Calculated properties

BaMg2Bi2 intermetallic (P-3m1), lattice fixed to that of BaMg2Sb2 | PBE | shear modulus (VRH average): 22.87 GPa | Hill Young's modulus EH: 57.77 GPa | second-order elastic constant C11: 72.23 GPa | second-order elastic constant C12: 26.23 GPa | second-order elastic constant C13: 25.64 GPa
ordered Ta0.5Nb0.5Sb (Imm2) | PET-MAD-S 1.6 (machine-learned potential) | shear modulus (VRH average): 54.17 GPa | Hill Young's modulus EH: 141.1 GPa | Poisson's ratio from the Hill-averaged bulk and shear moduli: 0.302 | longitudinal wave speed cL in a polycrystal: 4.365 km/s | polycrystalline transverse sound velocity: 2.323 km/s | elastic-constant Debye temperature TD: 278.4 K
cubic SrZrO3 (Pm-3m) | rigid-ion Morse (force field) | shear modulus (VRH average): 100.9 GPa | Hill Young's modulus EH: 255.5 GPa | E − E(Pnma): 20.89 meV per atom | Poisson's ratio from the Hill-averaged bulk and shear moduli: 0.266 | longitudinal wave speed cL in a polycrystal: 7.771 km/s | polycrystalline transverse sound velocity: 4.390 km/s; vs expt.: SrZrO3 (Pnma): Poisson's ratio = 0.25; SrZrO3 (perovskite, Pnma): Young's modulus = 170 GPa
MgCdZn4O6 (magnesium cadmium zinc oxide) (P3m1) | MACE-MPA-0 (machine-learned potential) | shear modulus (VRH average): 33.97 GPa | Hill Young's modulus EH: 92.80 GPa | second-order elastic constant C11: 162.3 GPa | second-order elastic constant C12: 92.80 GPa | second-order elastic constant C13: 85.93 GPa | second-order elastic constant C33: 186.6 GPa
L12 Pd3Pt | PET-OMAD-S (machine-learned potential) | shear modulus (VRH average): 50.94 GPa | Hill Young's modulus EH: 141.9 GPa | second-order elastic constant C11: 256.6 GPa | second-order elastic constant C12: 202.4 GPa | second-order elastic constant C44: 77.67 GPa | Poisson's ratio from the Hill-averaged bulk and shear moduli: 0.393
HfNbTi2O8 (hafnium niobium titanium oxide) (Cmmm) | CHGNet 0.3.0 (machine-learned potential) | shear modulus (VRH average): 64.77 GPa | Hill Young's modulus EH: 173.6 GPa | Poisson's ratio from the Hill-averaged bulk and shear moduli: 0.340 | longitudinal wave speed cL in a polycrystal: 6.733 km/s | polycrystalline transverse sound velocity: 3.315 km/s | elastic-constant Debye temperature TD: 489.2 K
CoMnSb (cobalt manganese antimonide) (I-4m2) | MACE-MPA-0 (machine-learned potential) (remark: not the ground state) | shear modulus (VRH average): 59.21 GPa | Hill Young's modulus EH: 151.8 GPa | maximum zone-centre vibrational frequency of the computational cell: 224.0 cm-1 | Poisson's ratio from the Hill-averaged bulk and shear moduli: 0.282 | longitudinal wave speed cL in a polycrystal: 5.014 km/s | polycrystalline transverse sound velocity: 2.763 km/s
ordered Ge0.2Si0.8 (C2/m) | GFN1-xTB (tight binding) | shear modulus (VRH average): 43.90 GPa | Hill Young's modulus EH: 111.9 GPa | Poisson's ratio from the Hill-averaged bulk and shear moduli: 0.274 | empirically estimated Vickers hardness: 6.628 GPa | longitudinal wave speed cL in a polycrystal: 7.173 km/s | polycrystalline transverse sound velocity: 4.001 km/s; vs expt.: Ge0.2Si0.8 (alloy, Fd-3m): Young's modulus = 141 GPa (polycrystal, n-type, ball milled, spark plasma sintered, nanoindentation), Poisson's ratio = 0.235 (polycrystal, n-type, ball milled and hot pressed), nanoindentation hardness = 13.7 GPa (polycrystal, n-type, ball milled, spark plasma sintered)
cubic lead hafnate, Pm-3m starting model | PBE | shear modulus (VRH average): 86.06 GPa | Hill Young's modulus EH: 220.1 GPa | second-order elastic constant C11: 324.5 GPa | second-order elastic constant C12: 86.47 GPa | second-order elastic constant C44: 69.11 GPa
LaAl2B (lanthanum aluminum boride) (P6_222) | SevenNet-l3i5 (machine-learned potential) | shear modulus (VRH average): 17.58 GPa | Hill Young's modulus EH: 48.70 GPa | second-order elastic constant C11: 133.8 GPa | second-order elastic constant C12: 71.98 GPa | second-order elastic constant C13: 52.62 GPa | second-order elastic constant C33: 68.96 GPa
GeSi5 (P3m1) | PBE | shear modulus (VRH average): 61.27 GPa | Hill Young's modulus EH: 147.9 GPa | second-order elastic constant C11: 173.3 GPa | second-order elastic constant C12: 44.29 GPa | second-order elastic constant C13: 35.11 GPa
LaY3O6 (lanthanum yttrium oxide) (Pm) | MACE-MPA-0 (machine-learned potential) | shear modulus (VRH average): 42.05 GPa | Hill Young's modulus EH: 113.3 GPa
RhCo2 intermetallic (P-3m1) | PET-OMat-S (machine-learned potential) | shear modulus (VRH average): 104.6 GPa | Hill Young's modulus EH: 264.7 GPa | second-order elastic constant C11: 359.8 GPa | second-order elastic constant C12: 114.1 GPa | second-order elastic constant C13: 92.90 GPa | second-order elastic constant C33: 374.5 GPa
CSnZr2 MAX phase | SevenNet-0 (machine-learned potential) | shear modulus (VRH average): 43.57 GPa | Hill Young's modulus EH: 117.0 GPa | second-order elastic constant C11: 170.7 GPa | second-order elastic constant C12: 86.12 GPa | second-order elastic constant C13: 103.4 GPa | second-order elastic constant C33: 200.0 GPa; vs expt.: Young's modulus = 178 GPa
Mg3SSe2 (Imm2) | SevenNet-l3i5 (machine-learned potential) | shear modulus (VRH average): 17.25 GPa | Hill Young's modulus EH: 46.11 GPa | Poisson's ratio from the Hill-averaged bulk and shear moduli: 0.337 | longitudinal wave speed cL in a polycrystal: 4.965 km/s | polycrystalline transverse sound velocity: 2.464 km/s | elastic-constant Debye temperature TD: 279.3 K
In2Ga3AlAs6 (indium gallium aluminum arsenide) (P3m1) | SevenNet-0 (machine-learned potential) | shear modulus (VRH average): 20.64 GPa | Hill Young's modulus EH: 54.49 GPa | second-order elastic constant C11: 82.10 GPa | second-order elastic constant C12: 38.41 GPa | second-order elastic constant C13: 30.33 GPa | second-order elastic constant C33: 92.20 GPa